Calculated properties

ErFe2Si2 (space group I4/mmm) by DFT-PBEsol -> volume 14.4 Å³/atom
titanium tungsten nitride (TiWN) (space group No. 74) by r2SCAN+SOC -> volume 12.0 Å³/atom
inverse perovskite Sr3SnO by DFT (LDA) -> volume 25.4 Å³/atom
intermetallic Sr2IrCd (space group No. 8) by vdW-DF3-opt2 -> volume 34.2 Å³/atom
calcium cadmium oxide (Ca2CdO3) (space group No. 164) by optB88-vdW -> volume 13.8 Å³/atom
rocksalt table salt (space group No. 225), +1.6% biaxial strain in the (110) plane by WC -> volume 22.5 Å³/atom [lab value: unstrained NaCl (Fm-3m): volume = 22.19 Å³/atom (diffraction)]
titanium tungsten aluminum carbide (TiWAlC) (space group No. 164) by DFT-HSE06 -> volume 13.3 Å³/atom
silicon dioxide (space group No. 4), at 4 GPa by non-SCC DFTB (tight binding) -> volume 11.8 Å³/atom [lab value: SiO2 (P3221) at ambient pressure: volume = 12.58 Å³/atom (298 K, diffraction)]
intermetallic Mg3Pt2Cu (space group No. 65) by PET-OMat-S (machine-learned potential) -> volume 15.8 Å³/atom
KTlAu4Nb2S8 (space group No. 6) by DFT-r2SCAN -> volume 27.1 Å³/atom
ordered Sn0.375Ge0.625 (space group No. 115) by DFT-PBEsol -> volume 27.1 Å³/atom
lutetium rhodium germanide (Lu2Rh3Ge) (space group No. 166) by r2SCAN+SOC -> volume 17.0 Å³/atom
BeCdSeTe (space group No. 25), +0.5% biaxial strain in the (100) plane by PET-MAD-S 1.6 (machine-learned potential) -> volume 25.5 Å³/atom
ordered Cd0.5Hg0.5S (space group No. 115), 1 + 1 superlattice by DFT-r2SCAN -> volume 25.7 Å³/atom
indium aluminum nitride (In2AlN3) (space group No. 164) by DFT-PBEsol -> volume 11.1 Å³/atom
4H-silicon carbide, +1.5% biaxial strain in the (10-10) plane by DFT-PBEsol -> volume 10.6 Å³/atom [lab value: unstrained SiC (24-layer polytype, R3m): volume = 10.37 Å³/atom (diffraction)]